Calculated properties

Task: estimate the r2SCAN meta-GGA result for Ru4Si3 (Pnma, #62).
Answer: incompressibility 253 GPa

Task: estimate the r²SCAN+rVV10 result for Ti4HfSe10 (P-3m1, #164).
Answer: incompressibility 36 GPa

Q: What does r2SCAN meta-GGA give for RhNi2Ge (Fmmm, #69)?
A: The incompressibility is 215 GPa.

Task: estimate the r2SCAN meta-GGA result for FeCoRhIr (Pmmm).
Answer: incompressibility 233 GPa

Task: estimate the r2SCAN meta-GGA result for RuPt (R-3m).
Answer: incompressibility 291 GPa

Q: What does r2SCAN meta-GGA give for Pt2RhLa4 (C2/m, #12)?
A: The incompressibility is 46 GPa.

Task: estimate the r2SCAN meta-GGA result for GaZr4C2P (P-6m2, #187).
Answer: incompressibility 152 GPa

Task: estimate the r²SCAN+U result for Sr2InMoO6 (P21/c).
Answer: incompressibility 156 GPa

Task: estimate the r2SCAN meta-GGA result for GaPdIrZr (I-4m2, #119).
Answer: incompressibility 194 GPa

Task: estimate the r2SCAN meta-GGA result for Sn3Pt2RhLa3 (P-62m, #189).
Answer: incompressibility 101 GPa

Task: estimate the r²SCAN+rVV10 result for La2NTe (Cccm, #66).
Answer: incompressibility 48 GPa

Task: estimate the r2SCAN meta-GGA result for Pt2MgSc3 (Pmc2_1, #26).
Answer: incompressibility 92 GPa

Task: estimate the r²SCAN+rVV10 result for C4H3N3O4Zn (Pca2_1, #29).
Answer: incompressibility 20 GPa

Q: What does r2SCAN meta-GGA give for AuMgP (P3m1, #156)?
A: The incompressibility is 75 GPa.

Task: estimate the r2SCAN meta-GGA result for CaZrPd2 (P4/mmm).
Answer: incompressibility 83 GPa

Q: What does r²SCAN+U give for FeBa3O5 (Pnma, #62)?
A: The incompressibility is 66 GPa.

Q: What does r2SCAN meta-GGA give for Sr2CuF7 (C2/c)?
A: The incompressibility is 36 GPa.

Task: estimate the r²SCAN+U result for K2CoCr4O14·2H2O (P-1, #2).
Answer: incompressibility 27 GPa

Task: estimate the r2SCAN meta-GGA result for LiBeN2H5F4 (lithium hydrazinium fluoroberyllate) (Pna2_1, #33).
Answer: incompressibility 37 GPa

Task: estimate the r2SCAN meta-GGA result for RuCrVTa (P4mm, #99).
Answer: incompressibility 254 GPa

Task: estimate the r2SCAN meta-GGA result for Mo2As3 (C2/m, #12).
Answer: incompressibility 125 GPa

Q: What does r²SCAN+rVV10 give for TiTe2 (titanium ditelluride) (P6_3mc, #186)?
A: The incompressibility is 29 GPa.
Experimentally, TiTe2 (1T, CdI2-type trigonal, P-3m1) has a bulk modulus of 28.6 GPa (powder, high-pressure synchrotron XRD).

Task: estimate the r2SCAN meta-GGA result for Cu2BaSiSeS3 (P1, #1).
Answer: incompressibility 41 GPa

Q: What does r2SCAN meta-GGA give for Nb3Au2 (I4/mmm)?
A: The incompressibility is 188 GPa.